## Ca$_{2}$Ir$_{3}$As$_{4}$ (P4mm, tetragonal)
mBEEF results
formation energy: -0.70 eV/atom

## Al$_{4}$CO$_{4}$ (Cmc2$_{1}$, orthorhombic)
DFT-LDA results
remark: doubtful: it includes the strain energy of another functional's geometry
formation energy: -2.56 eV/atom
observed: formation enthalpy -2303 kJ/mol (powder, 298.15 K, vapour pressure measurements)

## FeCu$_{2}$Al$_{4}$ (R3m, rhombohedral)
OFR2 results
remark: doubtful: it includes the strain energy of another functional's geometry
formation energy: -0.24 eV/atom

## Zr$_{2}$CoSb (P2$_{1}$/m, monoclinic)
r2SCAN meta-GGA results
unit-cell parameter a: 5.655 angstrom
unit cell dimension b: 3.773 angstrom
c-axis lattice parameter: 7.802 angstrom
volumetric mass density: 7.620 g cm⁻³
average distance from each atom to its closest neighbor: 2.627 angstrom
β (conventional cell): 108.1 °

## MnPtSe$_{4}$ (C2/m, monoclinic)
LAK results
remark: doubtful: it includes the strain energy of another functional's geometry
formation energy: -0.46 eV/atom

## Mg3Pd4Cd2 (P-3m1), on the lattice of Mg3Pd4In2
r2SCAN meta-GGA results
N(E) within ~0.2 eV of E$_{F}$: 0.335 states/eV per atom
elastic modulus C$_{11}$: 162.7 GPa
elastic modulus C$_{12}$: 78.71 GPa
elastic modulus C$_{13}$: 56.02 GPa
elastic modulus C$_{33}$: 144.8 GPa
elastic modulus C$_{44}$: 19.90 GPa

## PrSCl (P4/nmm, tetragonal), under +2.4% shear between [110] and [001]
DFT (PBEsol) results
net magnetic moment μ: 0.67 μ_B/atom

## VAgCd₂ (P4/mmm)
TM results
formation energy: 0.20 eV/atom

## Ga$_{3}$AlSe$_{2}$S$_{2}$ (P3m1, trigonal)
HSEsol results
calculated E$_{g}$^dir: 2.460 eV
hole effective mass m$_{h}$* harmonically averaged over directions: 0.511 m₀

## TiF$_{3}$Cl (Pm-3m, cubic)
DFT-LDA results
remark: doubtful: the run may have ended in a false, metastable or unconverged electronic or spin state
net magnetic moment μ: 0.00 μ_B/atom

## Mo$_{3}$PtB$_{4}$ (Pmmm, orthorhombic)
r2SCAN meta-GGA results
unit-cell parameter a: 3.068 angstrom
unit cell dimension b: 3.192 angstrom
c-axis lattice parameter: 8.510 angstrom
volumetric mass density: 10.48 g cm⁻³
average distance from each atom to its closest neighbor: 2.069 angstrom
distance from platinum to the closest atom in its first coordination shell: 2.374 angstrom

## O (P42/mnm), at 3 GPa
rVV10 results
remark: doubtful: two programs disagree under rVV10
mean atomic volume: 13.4 Å3/atom

## Rb$_{3}$NbO$_{4}$ (I-42m, tetragonal), +3% (100) biaxial strain
DFT (PBEsol) results
electron effective mass: 0.58 m₀

## K$_{2}$HfCu$_{2}$S$_{4}$ (C2/m, monoclinic)
HSE06 hybrid DFT results
calculated E$_{g}$^dir: 1.087 eV

## SrCaMg$_{2}$Ag$_{4}$ (Pmm2, orthorhombic)
DFT (PBEsol) results
calculated E$_{gap}$: 0.00 eV

## half-Heusler ErNiSb, +2% (110) biaxial strain
r2SCAN meta-GGA results
mean atomic volume: 21.1 Å3/atom
observed: unstrained ErNiSb (F-43m): volume 20.55 Å³/atom (diffraction)

## Fe$_{2}$TlSe$_{2}$ (I4/mmm, tetragonal)
PBEsol+DMFT results
maximum long-time d-shell magnetic moment in the paramagnetic phase: 2.404 μB
largest equal-time local magnetic moment of any d shell: 2.681 μB

## K$_{3}$BBi$_{2}$ (C2/c, monoclinic)
PET-MAD-S 1.6 (machine-learned potential) results
bulk modulus B$_{0}$: 13 GPa

## HgGaCl$_{4}$ (P-1, triclinic)
rev-vdW-DF2 results
electron effective mass: 1.35 m₀

## CaS2 (Pa-3)
r2SCAN meta-GGA results
remark: doubtful: it includes the strain energy of another functional's geometry
formation energy: -1.57 eV/atom

## Ti$_{2}$ZnN MAX phase
SevenNet-0 (machine-learned potential) results
mean atomic volume: 13.0 Å3/atom

## CaSn2S3 (P-3m1), at 1.5 GPa
DFT-LDA results
median optical transition energy E$_{med}$: 3.232 eV

## SnPtS$_{3}$Te (P3m1, trigonal)
rev-vdW-DF2 results
N(E) within ~0.2 eV of E$_{F}$: 0.368 states/eV per atom

## Hf7AlC2N2 (Pmm2)
DFT (PBEsol) results
mean atomic volume: 15.0 Å3/atom

## Na3InCl6 (R3), at 1 GPa
HSE06 hybrid DFT results
mean atomic volume: 24.5 Å3/atom

## Ti$_{2}$Nb$_{2}$CoAl$_{7}$ (Imm2, orthorhombic)
r2SCAN meta-GGA results
mean atomic volume: 15.4 Å3/atom

## ZnZrF$_{6}$ (P-31c, trigonal)
SevenNet-0 (machine-learned potential) results
mean atomic volume: 15.1 Å3/atom

## rutile-type RuO$_{2}$, +1% (110) biaxial strain
PET-OMAD-S (machine-learned potential) results
energy difference ΔE with respect to the unstrained lattice: 4.194 meV/atom
average in-plane stress (tensile positive): 6.473 GPa

## V$_{6}$WFe (Amm2, orthorhombic), -0.5% (001) biaxial strain
r²SCAN+rVV10 results
N(E) within ~0.2 eV of E$_{F}$: 1.077 states/eV per atom
energy difference ΔE with respect to the unstrained lattice: 0.584 meV/atom
average in-plane stress (tensile positive): -1.138 GPa

## CdSiN$_{2}$ (I-42d, tetragonal), -1.2% (001) biaxial strain
DFT (PBEsol) results
mean atomic volume: 11.7 Å3/atom

## Ca$_{2}$Y$_{3}$TiO$_{8}$ (Cm, monoclinic), lattice parameters set to Ca$_{2}$Y$_{3}$LuO$_{8}$ values
PBEsol+DMFT results
maximum long-time d-shell magnetic moment in the paramagnetic phase: 0.896 μB
largest equal-time local magnetic moment of any d shell: 1.332 μB

## CuPdAgIn (Pmm2, orthorhombic)
SevenNet-0 (machine-learned potential) results
lowest optical-branch frequency at the BZ center (negative for an imaginary mode): 53.38 1/cm